Compound & Symmetry & Case & Functional & Remark & Result & measured \\
\hline
AlBN₂ & No. 156 & +1% equibiaxial strain in (0001), other strain components zero & r2SCAN meta-GGA & - & mean NN distance 1.649 angstrom; shortest Al–X distance (X in the first shell) 1.807 angstrom; largest Al–ligand distance in the first coordination shell 1.889 angstrom & - \\
NaInBr₄ & No. 82 & - & PET-OMat-S+D3(BJ) (machine-learned potential) & - & C11 1.55 GPa; C12 8.32 GPa; C13 5.54 GPa; C33 6.86 GPa; C44 3.81 GPa & - \\
YNiB₂ & No. 38 & at 2 GPa & HISS & without LO-TO splitting & top zone-centre optical mode 1072 1/cm & - \\
KNaZr₂O₆ & No. 8 & - & HSE06 hybrid DFT & doubtful: the cell and its end members may not have kept one structure & mixing energy relative to KZrO₃ and NaZrO₃ in the C2/m structure 4.150 meV/atom & - \\
InAl₂S₃ & No. 12 & - & rVV10 & - & volume 24 A^3/atom & - \\
InGa₃P₂Bi₂ & No. 6 & - & DFT (PBEsol) & - & formation energy from the elements 0.0 eV/atom & - \\
Hf₄Au₄In₃Ga & No. 215 & - & HSE06 hybrid DFT & - & volume 22 A^3/atom & - \\
AgCuZn2 & Pmmn & on the lattice of PdCuZn2 & DFT (PBEsol) & - & electrical resistivity at 300 K 5 μΩ·cm & - \\
rhombohedral Sb & No. 166 & - & vdW-DF-cx & - & calculated bandgap 0.0 eV & Sb (amorphous): band gap 0.1 eV \\
Sc₆AlN₇ & No. 71 & - & r2SCAN meta-GGA & - & lowest optical-branch frequency at the BZ center (negative for an imaginary mode) -100.0 1/cm & - \\
Pt3SSe3Te2 & P3m1 & - & rev-vdW-DF2 & without LO-TO splitting & top zone-centre optical mode 288 1/cm & - \\
Sn₂CuIn & No. 123 & - & MACE-MPA-0 (machine-learned potential) & - & G_Hill 5.78 GPa; isotropic Young's modulus in the Voigt–Reuss–Hill (VRH) scheme 16.74 GPa; C11 58.29 GPa; C12 53.77 GPa; C13 50.55 GPa; C33 60.87 GPa & - \\
BeHg₃S₂Se₂ & No. 42 & - & HSE06 hybrid DFT & - & lowest optical-branch frequency at the BZ center (negative for an imaginary mode) 27.51 1/cm & - \\
MgGeTeO₆ & No. 149 & - & DFT (PBEsol) & without LO-TO splitting & top zone-centre optical mode 685 1/cm & - \\
CaTi₂Pt₃ & No. 123 & - & MS1 & - & DOS within ~0.2 eV of EF 0.744 states/eV per atom & - \\
CaP2O6 & C2/m & - & HSE06 hybrid DFT & - & volume 13 A^3/atom & CaP2O6 (Cc): volume 13.07 Å³/atom (296 K, diffraction) \\
tetragonal PbTiO₃ & - & [110]–[001] shear strain: +1.5% & r2SCAN meta-GGA & - & lowest optical-branch frequency at the BZ center (negative for an imaginary mode) 98.99 1/cm & - \\
MgTiCuIn & No. 99 & - & HSE06 hybrid DFT & - & DOS within ~0.2 eV of EF 0.521 states/eV per atom; mean Fermi velocity ⟨vF⟩ 4.127 10⁵ m/s & - \\
Sn3PbS8 & R-3 & - & HSE06 hybrid DFT & - & calculated bandgap 0.8 eV & - \\
La₃MgN & No. 123 & - & r2SCAN meta-GGA & - & formation energy from the elements -0.7 eV/atom & - \\
Ba2Ga2TaNbO10 & P-1 & - & r2SCAN meta-GGA & - & volume 14 A^3/atom & - \\
MoSi2-type Au₂Al & No. 139 & ε_[110] = -0.8%, uniaxial & DFT (PBEsol) & without LO-TO splitting & top zone-centre optical mode 210 1/cm & - \\
ThNBr & No. 129 & -1.5% equibiaxial strain in (001), other strain components zero & M05 & - & calculated smallest valence-to-conduction band gap at the same k-point 4.986 eV & - \\
Cd3ZnS3Te & P3m1 & -1.5% biaxial strain in the (0001) plane & BEEF-vdW & - & calculated bandgap 0.0 eV & - \\
quaternary Heusler MnCoNiSn & F-43m & +0.5% biaxial strain in the (001) plane & HSE06 hybrid DFT & - & DOS within ~0.2 eV of EF 0.166 states/eV per atom; DOS spin polarization near EF 48.56 %; largest atomic spin magnetic moment 4.128 Bohr magnetons; strain energy per atom 0.323 meV/atom; average in-plane stress (tensile positive) 0.803 GPa & - \\
ScZrRu₂ & No. 123 & - & DFT-LDA & - & volume 16 A^3/atom & - \\
LuYO₃ & No. 11 & - & MACE-MPA-0 (machine-learned potential) & - & lowest optical-branch frequency at the BZ center (negative for an imaginary mode) 91.03 1/cm & - \\
LiAu₂Sn & No. 225 & - & mBEEF & - & formation energy from the elements -0.5 eV/atom & - \\
Cs₃Bi₃SeS₅ & No. 8 & - & DFT (PBEsol) & - & effective mass of electrons 0.21 mₑ & - \\
RbNa₂Sc₃S₆ & No. 8 & - & DFT (PBEsol) & - & static relative permittivity 17 & - \\
In₂Al₃P₄As & No. 160 & - & GFN1-xTB (tight binding) & - & volume 23 A^3/atom & - \\
RhRu & Pm-3m & on the lattice of RhAl & HSE12 & without LO-TO splitting & top zone-centre optical mode 180 1/cm & - \\